First-principles data

NaNO2 (space group Imm2)
functional: PET-MAD-S 1.6 (machine-learned potential)
cell volume per atom: 13.0 Å3/atom
observed: volume = 13.00 Å³/atom (30 K, diffraction)

PtAuIn₄ (space group R-3m)
functional: r2SCAN
theoretical band gap: 0.00 eV